When B3 ZnO is calculated with DFT (PBE), the average volume per atom is 12 Å^3/atom. In the lab, ZnO (P63mc) shows a volume of 11.90 Å³/atom (293 K, diffraction). We ran WC on CaCdO2 (space group P4/mmm, No. 123) and found that its average volume per atom is 14 Å^3/atom. We ran DFT (PBE) on MnCo4Ni3 (space group P-4m2, No. 115) (uniaxially strained by -2% along [001]) and found that its average volume per atom is 11 Å^3/atom. We ran DFT (PBE) on VFeP8 (space group C2/c, No. 15) and found that its average volume per atom is 15 Å^3/atom. When NbFeCo3Cu3 (space group P-4m2, No. 115) (uniaxially strained by -3.6% along [001]) is calculated with DFT (PBEsol), the average volume per atom is 11 Å^3/atom. We ran DFT (PBEsol) on SrPbHfTiO6 (space group Pmmm, No. 47) (biaxial ε∥ = +1.5%, (001) plane) and found that its average volume per atom is 13 Å^3/atom. When CrSBr (space group Pmmn, No. 59) (at a pressure of 2 GPa) is calculated with rev-vdW-DF2, the average volume per atom is 21 Å^3/atom. We ran GFN1-xTB (tight binding) on Si5GeN8 (space group Pm) (-2.4% uniaxial strain along [010]) and found that its average volume per atom is 11 Å^3/atom.